Simulation summary

Q: What does DFT-HSE06 give for Mn2GaAl(AsO4)4 (P-1)?
A: The computed band gap Eg is 3.69 eV.

Experiment gives Mn2O3 (Pbca) an ordered moment of 4.2 μB (for Mn, 2 K, neutron powder diffraction).
Task: estimate the r²SCAN+U result for manganese(III) oxide (C2/c).
Answer: maximum local magnetic moment 3.35 μ_B, μ_0M_s 0.00 T and magnetic energy difference ΔE = E_other − EFM (lowest-energy other order) -30.1 meV per magnetic atom

Q: What does DFT-r2SCAN give for Cr3BO6 (Pnma)?
A: The computed Eg (direct) is 2.34 eV.

Q: What does HSE06 with spin-orbit coupling give for SrHg2As2 (P-3m1)?
A: The HSE06+SOC band gap is 0.00 eV.